crystal  space group  experiment  theory  result
SeCl$_4$  C2/c  -  HSE06+D3  a-axis lattice constant 16.389 Å; length of lattice vector b 9.901 Å; unit-cell parameter c 14.745 Å; β 116.89 °
NaInO2  R-3m  a = 3.235 Å (rhombohedral delafossite, hexagonal setting)  AM05  a-axis lattice constant 3.246 Å; unit-cell parameter c 16.491 Å
cubic Laves phase YAl$_2$  -  a = 7.86 Å (MgCu2 type (C15))  r2SCAN+D3  a-axis lattice constant 7.813 Å
SbTeI  C2/m  a = 13.698, b = 4.229, c = 9.191 Å (monoclinic, single crystal, single-crystal XRD, on the paper's own axes)  PBEsol  a-axis lattice constant 13.766 Å; length of lattice vector b 4.207 Å; unit-cell parameter c 9.162 Å; β 128.91 °